Computed values

WO2 [P63/mmc] | optB88-vdW | volume per atom 12 Å^3/atom [measured: WO2 (P21/c): volume 11.09 Å³/atom (diffraction)]
MgSc [Pm-3m, cubic], fixed MgEr cell | r2SCAN | density of electronic states g(E) within roughly 0.2 eV on either side of the Fermi level 1.144 states/eV per atom | avg. Fermi velocity v_F 3.621 10⁵ m/s
In2AlGaN4 [Cm], -0.5% biaxial strain in the (100) plane | PBEsol | reciprocal of the direction-averaged inverse hole effective mass 0.298 m_0 | energy relative to the unstrained structure 0.671 meV per atom | average in-plane stress (σ_xx + σ_yy)/2 (tensile > 0) -1.632 GPa
BaCaO6Sn2 [P4/mmm, tetragonal] | MACE-MPA-0 (machine-learned potential) (remark: without LO-TO splitting) | top zone-centre optical mode 746 cm-1
PbSc2TiO6 [R32], at 9 GPa | HSE06 | computed electronic band gap 2.4 eV
Al8Cu3Rh [C2, monoclinic] | PBEsol | volume per atom 15 Å^3/atom
Al5As5Ga2P2 [R3m, rhombohedral] | PET-MAD-S 1.6 (machine-learned potential) | lowest zone-center optical phonon frequency (negative if imaginary) 39.64 cm-1
rock-salt ZrN [Fm-3m], +1.6% biaxial strain in the (001) plane | LDA | density of electronic states g(E) within roughly 0.2 eV on either side of the Fermi level 0.337 states/eV per atom | avg. Fermi velocity v_F 9.985 10⁵ m/s
NbVW2S4Se4 [P-6m2] | MACE-MPA-0 (machine-learned potential) (remark: doubtful: it includes the strain energy of another functional's geometry) | formation energy from the elements -0.7 eV/atom
ordered FeGa0.6Al0.4 [C2/m, monoclinic] | r2SCAN | magnetic moment 1.2 μB per atom
O6Pb2TiZr [P4mm, tetragonal], under uniaxial strain of +0.8% in the [100] direction | PBEsol | volume per atom 14 Å^3/atom
PtRu4 [P-3m1, trigonal], -1% (0001) biaxial strain | r2SCAN | computed electronic band gap 0.0 eV
L12 Ag3Mg | EAM (force field) | volume per atom 18 Å^3/atom [measured: volume 17.34 Å³/atom (diffraction)]
Co3Rh [Pm-3m, cubic] | revPBE | magnetic moment 1.5 μB per atom
ordered PdGe0.5Si0.5 [Pmn21, orthorhombic] | PBEsol | maximum first-shell Si–neighbour separation r_max 2.853 Å
Pb2Se2TeZn [Immm, orthorhombic] | PET-OMat-S (machine-learned potential) | lowest zone-center optical phonon frequency (negative if imaginary) -70.51 cm-1